Simulation summary

Mg [Fm-3m] | PBEsol | density 1.778 g/cm³ | mean distance to the nearest neighbour 3.178 Å | lattice constant a 4.495 Å | shortest distance from Mg to another atom 3.178 Å [lab value: Mg (hcp, P63/mmc): density 1.738 g/cm³ (293 K)]
Zr2Br5Cl3 [P1, triclinic], -1.2% equibiaxial strain in (010) | PBE0@PBE | calculated smallest direct gap 4.951 eV
TaNbN2 [Cm, monoclinic], uniaxially strained by +2.4% along [001] | LDA | longest distance from Nb to its first shell of neighbours 2.166 Å | mean transverse strain -0.606 %
Ba2BiTaO6 [C2/m, monoclinic] | PBEsol | volume 15.5 Å³ per atom
In3GaP4 [I-43m, cubic] | LDA | volume 18.8 Å³ per atom
SnSi5C6 [C2, monoclinic] | SevenNet-0 (machine-learned potential) | volume 11.4 Å³ per atom
Sn2GeSiO8 [Cmm2, orthorhombic] | PBE | energy of formation -1.69 eV per atom
GaAlNP [P3m1], at 6 GPa | PBEsol0 (remark: doubtful: the run may have ended in a false, metastable or unconverged electronic or spin state) | calculated band gap 0.82 eV
Pb2HfSnO6 [P4mm] | PBEsol | density 9.662 g/cm³ | mean distance to the nearest neighbour 2.138 Å | lattice constant a 4.105 Å | lattice constant c 8.237 Å | mean distance from the Hf site to its 6 nearest neighbours 2.065 Å
Sc4InN5 [R-3m], +3% biaxial strain in the (0001) plane | r2SCAN | volume 12.2 Å³ per atom
Cu2SSe [P-6m2, hexagonal], under 4 GPa pressure | LDA | density of states within about 0.2 eV of the Fermi level 0.616 states/eV per atom | mean Fermi velocity 5.080 10⁵ m/s
ZnI2O6 [P21], +1.5% biaxial strain in the (001) plane | PBE0@PBE | calculated band gap 5.52 eV [lab value: unstrained ZnI2O6 (P21): optical gap 3.9 eV (at room temperature, by optical absorption)]